compound  symmetry  case  experimental value  functional  remark  result
Zr3Pd5 (110)  P4/mmm, tetragonal  thickness t = 4.9 Å  -  r²SCAN  -  work function 3.99 eV
HfZr2SnSe8  P-3m1, trigonal  vanadium on the Hf site, substituted fraction x = 1/4  -  r2SCAN+D3(BJ)  doubtful  net spin moment of the cell 1.031 μB
NbPdCu4  F-43m, cubic  neutral Cu on the Pd site, 24 atoms/cell  -  r²SCAN  -  density of states within about 0.4 eV of the Fermi level 0.517 states/eV per atom
In3GaAs4  Pm  -  In0.75Ga0.25As (alloy, F-43m): band gap 0.57 eV (12 K, band-to-band photoluminescence peak)  PBE0+SOC  -  computed widest gap near the Fermi level 0.883 eV; computed gap between filled and empty levels 0.883 eV